- SnGe5 [P21/m], +1% biaxial strain in the (001) plane: r2SCAN calculated bandgap energy 0.0 eV
- K2CsAsO4 [I-42m], [110] axis strained by +1%, remaining dimensions unchanged: HSE06 calculated E_g (direct) 5.165 eV, m_h* (harmonic average over directions) 3.885 m_0, strain energy 0.153 meV atom⁻¹, applied uniaxial stress (σ > 0 for tension) 0.448 GPa
- VTaNa2S4 [P-62m]: PBEsol electron effective mass m* 0.68 m_0
- TiSSe, sheet, +4% uniaxial strain in its plane, at right angles to a shortest lattice vector: LDA strain energy 11.72 meV atom⁻¹, uniaxial stress as force per unit width (positive for tension) 2.824 N/m
- Cd2Si2PAs3 [C2], P1 order with 67% unlike pairs: PET-OMat-S (machine-learned potential) ΔE relative to the C2 configuration -0.089 meV atom⁻¹
- Ti2N2O [Cmc2_1]: MS0 electron effective mass m* 0.96 m_0
- Zn2Mg4Se5Te [P3m1]: PET-MAD-S 1.6 (machine-learned potential) (remark: without LO-TO splitting) highest phonon wavenumber at q = 0 (without LO–TO splitting) 337 cm^-1
- Sn4MgSe5 [R-3m]: rMS-RPBEl calculated bandgap energy 0.0 eV
- CrBaLi2O4 [I-42m], up-down-up-down spin configuration: HSE06 net magnetization 0.0 μB/atom
- BiAsS3 [R3m]: rVV10 heat of formation -0.3 eV per atom
- ZnCdMg2O4 [P3m1], (0001)-plane biaxial strain: +2.4%: PBEsol cell volume per atom 13 A^3/atom
- Mg2PbSnSe2Te2 [P3m1], (0001)-plane biaxial strain: -3%: HSE06 cell parameter a 4.130 Å, unit-cell parameter c 16.58 Å, ρ 5.338 g/cm³, average nearest-neighbor distance ⟨d_NN⟩ 2.736 Å, distance from magnesium to the closest atom in its first coordination shell 2.530 Å, largest Mg–ligand distance in the first coordination shell 2.920 Å
- Xe [Fmmm]: LAK optical absorption threshold at 10 per micron 7.150 eV, reflectance (589 nm) 3.504 %, refractive index at a wavelength of 589 nm 1.461, k at 589 nm 0.000, refractive index at a wavelength of 193 nm 1.745, k at 193 nm 0.011; vs experiment: Xe (solid, Fm-3m): refractive index 1.443 (at 546.1 nm, solid at the triple point)
- RhIrMnTa [I-4m2]: PBEsol heat of formation -0.4 eV per atom
- Ni3Zn [I4/mmm]: RPA@PBEsol (remark: doubtful: it includes the strain energy of another functional's geometry) heat of formation -0.1 eV per atom
- Ti8Fe6IrPt [I4/mmm]: r2SCAN heat of formation -0.4 eV per atom
- PdPt9Mg2 [P4/mmm]: r2SCAN bulk modulus B_0 221 GPa
- B4N2PSb [Cm], -2% biaxial strain in the (100) plane: GFN1-xTB (tight binding) calculated bandgap energy 0.0 eV
- Ga2InBSb4 [R3m], 4 GPa: mBEEF calculated bandgap energy 0.0 eV
- PdCoIr2Si2 [P3m1], (0001)-plane biaxial strain: -2%: HSEsol (remark: doubtful) cell volume per atom 13 A^3/atom
- WZnCa2O6 [R3]: PBEsol heat of formation -2.5 eV per atom
- Al2SbBi [P-4m2], in the Ga2SbBi lattice: LDA bulk modulus B_0 54 GPa
- PdCoSn6 [R-3]: HSE06 electronic density of states near the Fermi level (within about 0.2 eV) 0.448 states/eV per atom
- Co8P8Te5Se3 [P1], -1% biaxial strain in the (001) plane: r2SCAN (remark: doubtful: the cell isn't fully relaxed) m_h* (harmonic average over directions) 0.478 m_0, strain energy 3.383 meV atom⁻¹, direction-averaged in-plane stress σ_ip (positive for tension) -3.492 GPa
- NaHSe [P4/nmm]: rev-vdW-DF2 (remark: doubtful: two programs disagree under rev-vdW-DF2) calculated bandgap energy 2.2 eV
- GeTiO3 [P4mm], in the GeZrO3 lattice: HSE06 calculated E_g (direct) 4.046 eV, median photon energy hν for optical transitions 7.701 eV
- Ru3Al2NiPt4 [Amm2]: PBEsol bulk modulus B_0 257 GPa
- Ag3Pt2 [I4/mmm]: PBEsol cell volume per atom 16 A^3/atom
- NiPtZr2Ge2 [R3m]: PBEsol (remark: without LO-TO splitting) highest phonon wavenumber at q = 0 (without LO–TO splitting) 246 cm^-1
- C13H10N4Te5 [C2], +1.5% biaxial strain in the (010) plane: rVV10 m_h* (harmonic average over directions) 1.078 m_0, strain energy 0.663 meV atom⁻¹, direction-averaged in-plane stress σ_ip (positive for tension) 0.435 GPa
- Mn2CaP2 [I4/mmm], AFM, alternating (110) planes: HSE06 electronic density of states near the Fermi level (within about 0.4 eV) 0.257 states/eV per atom, highest spin moment of any atom 3.245 μB; vs experiment: Mn2CaP2 (P-3m1): ordered moment 4.2 μB (for Mn, give or take 0.5, at a low temperature, by neutron diffraction, on a single crystal)
- CsNa2SbSe4 [I-42m], +0.8% uniaxial strain along [100]: DD-r2SCANH calculated bandgap energy 3.4 eV